Benchmark for Sr3CuPtO6 (C2/c)

Volume. Experiment gives 13.75 Å³/atom (diffraction) and 13.80 Å³/atom (293 K, diffraction). Calculations give 13.58 Å³/atom with PBEsol, 14.32 Å³/atom with PET-OMat-S (machine-learned potential) and 13.83 Å³/atom with r²SCAN.